{"formula": "titanium monofluoride", "sg": "R-3m", "xc": "PBEsol+DMFT", "highest long-lived on-site d-electron moment in the paramagnetic (PM) phase [μ_B]": 0.086, "largest unscreened (instantaneous) d-shell local moment [μ_B]": 1.551, "m*/m_band": 1.251}
{"formula": "10H-silicon carbide", "sg": "P3m1", "case": "under an applied pressure of 8 GPa", "xc": "DFT (r2SCAN)", "unit cell dimension a [Å]": 3.045, "cell parameter along the c axis [Å]": 24.91, "calculated density [g/cc]": 3.330, "mean nearest-neighbour (NN) spacing [Å]": 1.864, "shortest Si–neighbor distance in the first coordination shell [Å]": 1.863, "distance from Si to its farthest first-shell neighbor [Å]": 1.873, "expt.": "SiC (10H, P3m1) at ambient pressure: a = 3.08, c = 25.18 Å; SiC (α, P63mc) at ambient pressure: density 3.2 g/cm³ (ceramic, sintered)"}
{"formula": "Ti2CuGe", "sg": "P4/mmm", "xc": "optB88-vdW", "softest optical mode frequency at q = 0 (negative if unstable) [cm-1]": 106.7}
{"formula": "NiAs-type PtSn", "case": "(0001)-plane biaxial strain: +1.5%", "xc": "DFT (r2SCAN)", "unit cell dimension a [Å]": 4.198, "cell parameter along the c axis [Å]": 5.433, "calculated density [g/cc]": 12.57, "mean nearest-neighbour (NN) spacing [Å]": 2.747, "shortest Pt–neighbor distance in the first coordination shell [Å]": 2.717, "distance from Pt to its farthest first-shell neighbor [Å]": 2.778, "expt.": "unstrained PtSn (niggliite, nickeline group, P63/mmc): density 13.18 g/cm³; unstrained PtSn (P63/mmc): a = 4.101, c = 5.441 Å (diffraction)"}
{"formula": "MoIr4Al5", "sg": "P4/mmm", "xc": "OFR2", "heat of formation [eV atom⁻¹]": -0.77}
{"formula": "HfNb3S6", "sg": "R-3", "xc": "MACE-MPA-0 (machine-learned potential)", "volume [A^3/atom]": 21.5}
{"formula": "4H-tin disulfide", "case": "under an applied pressure of 2 GPa", "xc": "HSE06+D3(BJ)", "calculated energy band gap [eV]": 1.93, "expt.": "SnS2 (4-layer polytype, P63mc) at ambient pressure: band gap 2.22 eV (optical absorption)"}
{"formula": "In4As2NP", "sg": "Cm", "case": "uniaxially strained by +3% along [001]", "xc": "HISS+SOC", "strain energy [meV/atom]": 6.454, "axial stress under uniaxial loading (tensile positive) [GPa]": 2.918}